In the lab, AlPO4 (P3121) shows a volume of 12.89 Å³/atom (diffraction). AlPO$_{4}$ (P2$_{1}$) was studied in DFT-r2SCAN, where its mean atomic volume equals 15 Å³ per atom. Within DFT (LDA), LiIn$_{2}$AsS$_{2}$ (I$\bar{4}$m2) is found to have a mean atomic volume of 23 Å³ per atom. Within DFT-r2SCAN, Na$_{2}$HgSiS$_{3}$Se (Cm) is found to have a mean atomic volume of 23 Å³ per atom. Within DFT-r2SCAN, HfTiNi2Si2 (R3m) (-1.5% biaxial strain in the (0001) plane) is found to have a mean atomic volume of 15 Å³ per atom. In$_{2}$Ga$_{3}$AlAs$_{6}$ (C222) (+1.5% biaxial strain in the (001) plane) was studied in PET-MAD-S 1.6 (machine-learned potential), where its mean atomic volume equals 25 Å³ per atom. ZnHg6Te7 (R3m) was studied in DFT-r2SCAN, where its mean atomic volume equals 35 Å³ per atom. Within DFT-r2SCAN, NaCdF$_{3}$ (R3c) (+2% uniaxial strain along [11-20]) is found to have a mean atomic volume of 14 Å³ per atom. Be$_{2}$Mg$_{3}$SSe$_{4}$ (I$\bar{4}$m2) was studied in DFT-PBEsol, where its mean atomic volume equals 21 Å³ per atom. As measured, C14H16Cl2N2O6 (P-1) has a volume of 9.91 Å³/atom (180 K, diffraction). Within PET-MAD-S 1.6+D3(BJ) (machine-learned potential), C$_{14}$H$_{16}$Cl$_{2}$N$_{2}$O$_{6}$ (P$\bar{1}$) is found to have a mean atomic volume of 10 Å³ per atom. Within SevenNet-l3i5 (machine-learned potential), Au$_{4}$SnSb (P4mm) (remark: doubtful: it relaxed to a cell whose proportions differ from the given one's by over 8%) is found to have a mean atomic volume of 21 Å³ per atom. Ba$_{6}$AlBiSb (P$\bar{6}$) was studied in DFT-r2SCAN, where its mean atomic volume equals 44 Å³ per atom. Within PET-OMat-S (machine-learned potential), FeAu (Pm$\bar{3}$m) (remark: not the ground state) is found to have a mean atomic volume of 15 Å³ per atom. Within PET-OMat-S (machine-learned potential), Mn$_{3}$NbZn$_{8}$ (P3m1) (at 5 GPa) is found to have a mean atomic volume of 14 Å³ per atom. Within DFT-r2SCAN, Pt7Ni5 (Pmm2) (remark: doubtful) is found to have a mean atomic volume of 14 Å³ per atom. Within PET-OMat-S (machine-learned potential), Hf6ZrTiN2 (P4/mmm) (P4/mmm order with 33% unlike pairs) is found to have a mean atomic volume of 18 Å³ per atom. Within DFT-PBEsol, WRu$_{4}$NiAl$_{2}$ (R$\bar{3}$m) (-1.2% biaxial strain in the (10-10) plane) is found to have a mean atomic volume of 13 Å³ per atom.